First-principles data

Hf3TiS3Se5 [Pm]; r²SCAN+D3(BJ); lattice constant a: 6.064 Å; lattice constant b: 3.660 Å; lattice constant c: 12.65 Å; density: 6.354 g/cm³; mean distance to the nearest neighbour: 2.550 Å; β of the conventional cell: 90.62 °
ordered Sr0.5Ca0.5CuAs [P-3m1, no. 164], Si_As defect, 1 out of 8; r²SCAN+D3(BJ)-ATM; substitution energy: 1.48 eV
Mg2LaTaN4 [Pmn2_1, no. 31], P_N defect (site 1 of 3), 1 out of 16; PBEsol; substitution energy: 1.34 eV
InGa5AlAs7 [R3m, no. 160]; r2SCAN; lattice constant a: 4.052 Å; lattice constant c: 69.58 Å
Ca3InGa(001) slab [Cmcm, no. 63], 10.5 Å thick film; vdW-DF-cx; work function: 2.41 eV
In2S3 [R-3c], Ag substituting for In, 1 in 16; r2SCAN; substitution energy: 3.08 eV
Li2PtBr6 [P-31m, no. 162]; HSE12s; calculated band gap: 2.95 eV
Ir7Ni [Fm-3m]; r2SCAN; density of states within about 0.4 eV of the Fermi level: 0.857 states/eV per atom; spin polarisation near the Fermi level: -10.64 %; largest spin moment on one atom: 1.145 μB
Ni2Sn(10-10) slab [P6_3/mmc, no. 194], 11.0 Å thick film; PBEsol; work function: 4.73 eV
Hg3Zn3Se2Te4 [Cm], neutral Hg vacancy (site 2 of 3), 36-atom cell, from the pure elements; r2SCAN; formation energy: 1.09 eV
RbAg2AuSe2 [C2/m]; SG4; hole mass (harmonic mean over directions): 0.473 m_e; shear modulus (Hill average): 7.75 GPa; Young's modulus (Hill average): 19.06 GPa; highest zone-centre vibration of the computed cell: 263.0 cm⁻¹; energy of mixing from RbAg3Se2 and RbAu3Se2 in the P-3m1 structure: -12.49 meV/atom; Poisson's ratio (Hill average): 0.229
BaAgVTe3 [P21/m]; PBEsol; bulk modulus: 42 GPa
Ag3Sn [P63/mmc]; PET-MAD-S 1.6 (machine-learned potential); formation energy: 0.03 eV per atom [measured: Ag3Sn (Pmmn): formation enthalpy -18.8 kJ/mol, or -0.0486 eV per atom (extrapolated from measurements at 327 to 427 K, at 298 K, by electromotive force measurements)]
LiLa2FeO6 [R-3, no. 148], Si_Fe defect, 1 out of 4; r2SCAN (remark: not the ground state); lattice constant a: 5.432 Å; lattice constant c: 13.06 Å; mean distance from the doped site to its 6 nearest neighbours: 1.788 Å; change in volume per atom: -0.740 %
ordered PtSe1.8Te0.2 [P1, no. 1], Bi_Pt defect (site 5 of 5), 1 out of 10; PBEsol (remark: doubtful: it includes the strain energy of another functional's geometry); substitution energy: 1.39 eV
Zn7Se5Te2 [R3m, no. 160], Se_i^× defect, supercell size: 42 atoms, reference: pure elements; HSE06 (remark: doubtful: it includes the strain energy of another functional's geometry); formation energy: 2.05 eV
Rb3FeO3 [C2/m], In substituting for Fe, 1 in 4; PBEsol+DMFT; largest lasting moment of a d shell in the paramagnet: 4.651 μB; largest instantaneous moment of a d shell: 4.684 μB
silver thioarsenate [Pmn2_1, no. 31], Ga_As defect, 1 out of 4; PET-OMat-S (machine-learned potential); substitution energy: -0.71 eV
La3Sb2S [P-3m1]; r2SCAN; density of states within about 0.4 eV of the Fermi level: 0.340 states/eV per atom
Ru3PtAl4 [Pmmm], Ge substituting for Al (next to 6 Al, 2 Pt and 6 Ru), 1 in 16; r²SCAN+D3(BJ)-ATM+SOC; density of states within about 0.4 eV of the Fermi level: 0.438 states/eV per atom
La3Cu4P4 [Immm, no. 71]; HSE06; density of states within about 0.4 eV of the Fermi level: 0.296 states/eV per atom
AgInZrTe3(010) slab [P2_1/m, no. 11], 6.1 Å thick film; PBEsol; mean distance to the nearest neighbour: 2.800 Å; distance between the film's outermost nuclei: 5.507 Å; shortest distance between two atoms: 2.680 Å
Ta2W(001) slab [I4/mmm, no. 139], 19.5 Å thick film; WC; density of states within about 0.2 eV of the Fermi level: 0.889 states/eV per atom
IrNi2 [I4/mmm]; PBEsol; lattice constant a: 2.608 Å; lattice constant c: 10.33 Å